Simulation summary

* tetragonal TaMoN [P4/nmm]: DFT (LDA) average DOS within approximately ±0.4 eV of the Fermi level 0.283 states/eV per atom
* Fe2Ni2Tl2TeS3 [C2]: DFT-PBEsol (remark: not the ground state) average DOS within approximately ±0.4 eV of the Fermi level 0.710 states/eV per atom, spin polarization ratio near the Fermi energy 14.58 %, maximum site-projected spin moment 1.658 μB, mixing energy relative to FeNiTlS₂ and FeNiTlTe₂ in the I4̄m2 structure 3.413 meV per atom
* trigonal Zr₄Nb₂C₃N₃ [P3̄m1], phosphorus atom occupying a carbon lattice site (PC) (next to 6 Zr), 16.7% P-doped: DFT-PBEsol average DOS within approximately ±0.4 eV of the Fermi level 0.320 states/eV per atom
* epsilon-triiron nitride, carbon atom occupying a nitrogen lattice site (CN), 25% C-doped: DFT-PBE average DOS within approximately ±0.4 eV of the Fermi level 0.787 states/eV per atom, spin polarization ratio near the Fermi energy -36.82 %, total spin moment per cell 24.47 μB, maximum site-projected spin moment 2.070 μB
* trigonal TiTaWN₃ [P3m1], neutral vacant nitrogen site (VN) (next to 3 Ta and 3 W), 24-atom host supercell: DFT-r2SCAN average DOS within approximately ±0.4 eV of the Fermi level 0.456 states/eV per atom
* monoclinic Pt₅Pd₂NiSi₈ [Pm], gallium atom occupying a silicon lattice site (GaSi) (site 1 of 8), 12.5% Ga-doped: revPBE average DOS within approximately ±0.4 eV of the Fermi level 0.253 states/eV per atom
* Ti2Ta3Nb2C7 [R3m]: DFT-PBE average DOS within approximately ±0.4 eV of the Fermi level 0.310 states/eV per atom
* monoclinic Hf₃Zr₃CN₅ [Cm], neutral carbon-on-nitrogen antisite defect (CN) (site 5 of 5), 36-atom host supercell: MS2 average DOS within approximately ±0.4 eV of the Fermi level 0.256 states/eV per atom
* orthorhombic V₂AlO₄ [Imma]: AM05 average DOS within approximately ±0.4 eV of the Fermi level 0.506 states/eV per atom, spin polarization ratio near the Fermi energy 88.36 %, maximum site-projected spin moment 2.255 μB
* orthorhombic IrPdSi₂ [Pmn2₁], zinc atom occupying a palladium lattice site (ZnPd), 25% Zn-doped: DFT-PBEsol average DOS within approximately ±0.4 eV of the Fermi level 0.280 states/eV per atom
* monoclinic PdNiGeSi [Pm], neutral germanium-on-palladium antisite defect (GePd) (site 1 of 2), 32-atom host supercell: DFT-r2SCAN average DOS within approximately ±0.4 eV of the Fermi level 0.309 states/eV per atom
* orthorhombic NiCu₂ [Immm]: DFT-r2SCAN (remark: doubtful) average DOS within approximately ±0.4 eV of the Fermi level 0.721 states/eV per atom
* CuMnSb [I-4m2], neutral Mn-on-Sb antisite, 24-atom cell: DFT (LDA) average DOS within approximately ±0.4 eV of the Fermi level 0.428 states/eV per atom, spin polarization ratio near the Fermi energy -15.03 %, total spin moment per cell 4.525 μB, maximum site-projected spin moment 4.234 μB
* hcp cobalt metal: optB88-vdW average DOS within approximately ±0.4 eV of the Fermi level 1.025 states/eV per atom, spin polarization ratio near the Fermi energy -38.31 %, maximum site-projected spin moment 1.545 μB [experiment: ordered moment 1.71 μB (powder, for Co)]
* InGa2PSb2 [P3m1], neutral Ga-on-Sb antisite (next to 3 Ga and 1 In), 24-atom cell: DFT-PBE average DOS within approximately ±0.4 eV of the Fermi level 0.229 states/eV per atom
* orthorhombic Mn₃Fe₂RuAs₃ [Amm2]: DFT (LDA) average DOS within approximately ±0.4 eV of the Fermi level 0.720 states/eV per atom, spin polarization ratio near the Fermi energy -38.96 %, maximum site-projected spin moment 3.110 μB
* TaMoS2Se2 [P3m1], neutral Se-on-Mo antisite, 24-atom cell: PBE+D3(BJ) average DOS within approximately ±0.4 eV of the Fermi level 0.501 states/eV per atom
* trigonal PtSeTe [P3m1], neutral interstitial fluorine (Fᵢ), 27-atom host supercell: DFT-r2SCAN average DOS within approximately ±0.4 eV of the Fermi level 0.249 states/eV per atom
* hexagonal tungsten mononitride (WN) [P6₃mc], (101̄0) slab, thickness t = 5.0 Å: r2SCAN+rVV10 (remark: doubtful) average DOS within approximately ±0.4 eV of the Fermi level 0.747 states/eV per atom
* WTiTe4 [P-6m2]: DFT (LDA) (remark: doubtful: the average over energy may be far from the value at the Fermi level itself, and can even change the other way) average DOS within approximately ±0.4 eV of the Fermi level 0.454 states/eV per atom
* rhombohedral Al₄Hf₂C₅ [R3̄m], indium atom occupying an aluminum lattice site (InAl) (site 1 of 2), 25% In-doped: MS2 average DOS within approximately ±0.4 eV of the Fermi level 0.114 states/eV per atom
* Ti2VPt [Fm-3m]: DFT-r2SCAN average DOS within approximately ±0.4 eV of the Fermi level 0.769 states/eV per atom, spin polarization ratio near the Fermi energy -55.78 %, maximum site-projected spin moment 1.550 μB
* tetragonal tungsten silicide, neutral interstitial oxygen (Oᵢ), 27-atom host supercell: DFT-PBE average DOS within approximately ±0.4 eV of the Fermi level 0.196 states/eV per atom
* cubic Nb₃Ir [Pm3̄n], neutral vacant iridium site (VIr), 32-atom host supercell: DFT-PBEsol average DOS within approximately ±0.4 eV of the Fermi level 0.855 states/eV per atom
* rhombohedral ZrTiN₂ [R3̄m], neutral vacant zirconium site (VZr), 28-atom host supercell: DFT (LDA) average DOS within approximately ±0.4 eV of the Fermi level 0.300 states/eV per atom
* trigonal Ti₂NbCAs₂ [P3m1], bismuth atom occupying a titanium lattice site (BiTi) (6-fold site), site fraction 1/8: DFT-PBEsol average DOS within approximately ±0.4 eV of the Fermi level 0.608 states/eV per atom
* trigonal WNbS₂Se₂ [P3m1], bismuth atom occupying a selenium lattice site (BiSe) (next to 3 Nb), 12.5% Bi-doped: GFN1-xTB (tight binding) average DOS within approximately ±0.4 eV of the Fermi level 0.516 states/eV per atom
* monoclinic TaNbAl₆ [C2/m], tin atom occupying an aluminum lattice site (SnAl) (site 3 of 7), 4.17% Sn-doped: DFT-PBEsol average DOS within approximately ±0.4 eV of the Fermi level 0.189 states/eV per atom
* TaNbAsP [Imm2], neutral Nb vacancy, 36-atom cell: DFT-PBE average DOS within approximately ±0.4 eV of the Fermi level 0.397 states/eV per atom
* hexagonal tungsten monophosphide (WP) [P6̄m2]: DFT-PBE average DOS within approximately ±0.4 eV of the Fermi level 0.370 states/eV per atom
* orthorhombic Sn₂PbSi [Pmm2]: PW91 average DOS within approximately ±0.4 eV of the Fermi level 0.170 states/eV per atom
* trigonal Zr₂TiN₃ [P3̄m1], hafnium atom occupying a zirconium lattice site (HfZr), site fraction 1/8: DFT-PBEsol average DOS within approximately ±0.4 eV of the Fermi level 0.343 states/eV per atom